{"compound": "ZnTe", "space_group": "P3m1", "method": "GLLB-SC", "conduction-band effective mass [m0]": 0.10, "observed": "ZnTe (F-43m): electron mass = 0.13 m_e"}
{"compound": "AlWMo intermetallic", "space_group": "Imm2, #44", "system": "pressure: 4 GPa", "method": "SCAN", "average DOS within approximately ±0.2 eV of the Fermi level [states/eV per atom]": 0.580, "mean Fermi speed [10⁵ m/s]": 5.273}
{"compound": "rock-salt magnesium sulfide", "system": "pressure: 5 GPa", "method": "PBEsol+D3(BJ)-ATM", "atomic volume [Å³ per atom]": 16.0, "observed": "MgS (Fm-3m) at ambient pressure: volume = 17.61 Å³/atom (diffraction)"}
{"compound": "InAl5N6 (indium aluminum nitride)", "space_group": "Cm, #8", "method": "PBE", "remark": "doubtful: it includes the strain energy of another functional's geometry", "ΔHf [eV/atom]": -1.10}
{"compound": "InGaS2 (indium gallium sulfide)", "space_group": "P-6m2, #187", "method": "PBE+D3(BJ)", "conduction-band effective mass [m0]": 0.17}
{"compound": "BeHg2ZnTe4 (beryllium mercury zinc telluride)", "space_group": "Pmm2, #25", "method": "PBEsol", "calculated Eg [eV]": 0.39}
{"compound": "Hf6C5", "space_group": "C2/m", "system": "+2.4% biaxial strain in the (001) plane", "method": "PET-MAD-S 1.6 (machine-learned potential)", "energy relative to the unstrained structure [meV/atom]": 19.18, "mean in-plane stress σ∥ (positive = tensile) [GPa]": 9.151}
{"compound": "platinum (Pt)", "space_group": "Im-3m, #229", "method": "PBEsol", "crystal density [g/cm³]": 21.31, "mean nearest-neighbour distance [Å]": 2.703, "cell length a [Å]": 3.121, "minimum pair distance r_min around Pt sites [Å]": 2.703, "observed": "Pt (fc cubic, Fm-3m): density = 21.5 g/cm³ (293 K)"}
{"compound": "Al3Mo2 intermetallic", "space_group": "Fmmm, #69", "method": "PBE", "average DOS within approximately ±0.2 eV of the Fermi level [states/eV per atom]": 0.447}
{"compound": "cubic rubidium telluride", "method": "r²SCAN+D3(BJ)", "incompressibility [GPa]": 13}
{"compound": "Hg4S3Te", "space_group": "P-4m2, #115", "system": "P-4m2-ordered", "method": "PBEsol", "atomic volume [Å³ per atom]": 27.6}
{"compound": "HfMoZr2Te8 (hafnium molybdenum zirconium telluride)", "system": "freestanding sheet", "method": "PBEsol", "remark": "doubtful: it includes the strain energy of another functional's geometry", "ΔHf [eV/atom]": -0.58}
{"compound": "In5GaSbAs5", "space_group": "Cm", "method": "MACE-MPA-0 (machine-learned potential)", "Debye temperature from elastic wave velocities [K]": 218.8}
{"compound": "W2GeSi3", "space_group": "Amm2, #38", "system": "under biaxial strain of -2.25% in the (001) plane, other dimensions fixed", "method": "PBEsol", "calculated Eg [eV]": 0.00}
{"compound": "Hf3S5Se", "system": "sheet, -0.75% biaxial strain in its plane", "method": "RPBE", "conduction-band effective mass [m0]": 0.43}
{"compound": "Cr2HF", "space_group": "P-4m2, #115", "system": "pressure: 3 GPa", "method": "r²SCAN", "remark": "not the ground state", "net spin moment [μB per atom]": 1.41}
{"compound": "VTaSe4", "space_group": "Cmmm", "system": "-0.75% uniaxial strain along [001]", "method": "PBE", "maximum first-shell V–neighbour separation r_max [Å]": 2.603, "average transverse strain [%]": 0.218}
{"compound": "Ag2GaVTe4 (silver gallium vanadium telluride)", "space_group": "I-4, #82", "system": "uniaxial strain ε = +2% along [001]", "method": "BLYP", "atomic volume [Å³ per atom]": 33.6}
{"compound": "BaRbFe4As4 (barium rubidium iron arsenide)", "space_group": "Cmmm, #65", "method": "PBE", "net spin moment [μB per atom]": 0.19}
{"compound": "copper gallium oxide (CuGaO2)", "space_group": "P63/mmc, #194", "system": "lattice fixed to that of CuInO2", "method": "PBE", "remark": "doubtful", "average DOS within approximately ±0.2 eV of the Fermi level [states/eV per atom]": 0.056}
{"compound": "Gd3CeO4 (gadolinium cerium oxide)", "space_group": "Amm2, #38", "system": "pressure: 15 GPa", "method": "r²SCAN", "Fermi-level density of states [states/eV per atom]": 0.530, "spin polarization P close to the Fermi level [%]": 66.46, "max. atomic spin moment ms [Bohr magnetons]": 6.979}
{"compound": "rock-salt scandium nitride", "space_group": "Fm-3m, #225", "method": "PBEsol", "incompressibility [GPa]": 214, "observed": "bulk modulus = 221 GPa (powder, synchrotron XRD in a diamond anvil cell to 53.9 GPa)"}
{"compound": "TaSbO5", "space_group": "I4mm, #107", "method": "PBE", "remark": "without LO-TO splitting", "highest phonon wavenumber at q = 0 (without LO–TO splitting) [cm^-1]": 982}
{"compound": "Mo3Cr3Si2 (molybdenum chromium silicide)", "space_group": "R32, #155", "system": "uniaxial strain ε = -3% along [0001]", "method": "revPBE", "calculated Eg [eV]": 0.00}
{"compound": "cubic BAs", "space_group": "F-43m", "system": "-0.8% biaxial strain in the (001) plane", "method": "PBE", "energy relative to the unstrained structure [meV/atom]": 1.758, "mean in-plane stress σ∥ (positive = tensile) [GPa]": -2.472}
{"compound": "TaNbP2", "space_group": "Imm2", "method": "PBE", "lowest zone-center optical phonon frequency (negative if imaginary) [cm^-1]": 157.0}
{"compound": "nickel (Ni)", "system": "under biaxial strain of +2.4% in the (111) plane", "method": "AM05", "atomic volume [Å³ per atom]": 10.7, "observed": "unstrained Ni (Fm-3m): volume = 10.94 Å³/atom (diffraction)"}
{"compound": "Cs2ClBr", "space_group": "P4/mmm, #123", "method": "PBEsol", "cell length a [Å]": 5.878, "cell length c [Å]": 4.158, "crystal density [g/cm³]": 4.406, "mean nearest-neighbour distance [Å]": 3.600, "smallest first-neighbour distance of chlorine [Å]": 3.600, "maximum first-shell Cl–neighbour separation r_max [Å]": 3.600}
{"compound": "MgZnO2 (magnesium zinc oxide)", "space_group": "Cmmm, #65", "method": "r²SCAN", "atomic volume [Å³ per atom]": 12.3}
{"compound": "indium phosphate (InPO4)", "space_group": "Cmmm, #65", "method": "PBE", "hole effective mass (harmonic mean over directions) [m0]": 1.556, "G_VRH [GPa]": 89.92, "Hill Young's modulus EH [GPa]": 233.7, "isotropic Poisson ratio (VRH)": 0.300, "polycrystalline longitudinal elastic wave velocity vl [km/s]": 7.478}
{"compound": "V4AlN3 (vanadium aluminum nitride)", "space_group": "P63/mmc, #194", "system": "lattice fixed to that of Cr4AlN3", "method": "PBEsol", "calculated Eg [eV]": 0.00}
{"compound": "iron monoboride (FeB)", "space_group": "Pnma, #62", "system": "uniaxial strain ε = -1.5% along [100]", "method": "CHGNet 0.3.0 (machine-learned potential)", "energy relative to the unstrained structure [meV/atom]": 0.742, "applied uniaxial stress (σ > 0 for tension) [GPa]": -1.677}